tetragonal NaTaO3 (P4/mbm) by PET-MAD-S 1.6+D3(BJ) (machine-learned potential) => volume 11.7 Å³/atom; vs measured: NaTaO3 (Pnma): volume 11.74 Å³/atom (diffraction)
Ti (P6/mmm, #191), under 3 GPa by vdW-DF => volume 17.2 Å³/atom; vs measured: Ti (P63/mmc) at ambient pressure: volume 17.66 Å³/atom (diffraction)
B27 YCu by GGA-PBEsol => volume 20.7 Å³/atom
WS2 (P21/c), -2% uniaxial strain along [001] by AM05 => volume 16.5 Å³/atom; vs measured: unstrained WS2 (R3m): volume 17.74 Å³/atom (diffraction)
anatase TiO2 (I41/amd) by r2SCAN+rVV10 => volume 11.4 Å³/atom; vs measured: volume 11.36 Å³/atom (diffraction)
Co3NiSi8 (I4/mmm, #139), uniaxial strain ∥ [110]: -0.75% by GGA-PBE => volume 12.9 Å³/atom
SnPt2S6 (P-31m, #162) by PBE+D3(BJ) => volume 20.2 Å³/atom
tausonite (SrTiO3), uniaxial strain ∥ [111]: +3% by rigid-ion Morse (force field) => volume 12.3 Å³/atom; vs measured: unstrained SrTiO3 (Pm-3m): volume 11.91 Å³/atom (diffraction)
NbMo3S8 (Imm2), -1% biaxial strain in the (001) plane by PBE+D3(BJ) => volume 17.2 Å³/atom
KCl by PET-OMAD-S (machine-learned potential) => volume 30.4 Å³/atom; vs measured: volume 31.08 Å³/atom (298 K, diffraction)
TiSn3S8 (R-3m, #166) by GGA-PBE => volume 23.6 Å³/atom
HfMoAs4 (Cm, #8) by PET-OMat-S (machine-learned potential) => volume 18.5 Å³/atom
Mo (I4/mmm) by GGA-PBE => volume 16.1 Å³/atom; vs measured: Mo (Im-3m): volume 15.57 Å³/atom (diffraction)
IrNi3Ge2Si2 (Pm), +2% biaxial strain in the (001) plane by PET-OMat-S (machine-learned potential) => volume 13.8 Å³/atom
Ag2NiSn (Pm), +1.5% biaxial strain in the (001) plane by PW91 => volume 17.7 Å³/atom
HfZrS4 (P-4m2, #115) by GGA-PBEsol => volume 19.8 Å³/atom
Pb3HfTi2O9 (Cmmm), at 8 GPa by SevenNet-l3i5 (machine-learned potential) => volume 12.6 Å³/atom
B2 IrAl by SCAN => volume 13.1 Å³/atom
Cd2SeTe (R3m, #160) by r²SCAN => volume 32.0 Å³/atom
MgCr2O4 (Fd-3m, #227) by rigid-ion Morse (force field) (remark: not the ground state) => volume 10.6 Å³/atom; vs measured: volume 10.32 Å³/atom (293 K, diffraction)
CuMn2BiTe4 (Cm, #8), (010) in-plane biaxial strain of +3% by GGA-PBE => volume 33.8 Å³/atom
ZrO2 (Pca21), +1.5% uniaxial strain along [010] by rigid-ion Morse (force field) => volume 11.5 Å³/atom; vs measured: unstrained ZrO2 (Pca21): volume 11.28 Å³/atom (diffraction)
In5Ga2N7 (R3m, #160) by GGA-PBEsol => volume 14.3 Å³/atom
27R-SiC by CHGNet 0.3.0 (machine-learned potential) => volume 10.5 Å³/atom; vs measured: volume 10.34 Å³/atom (27-layer polytype, diffraction)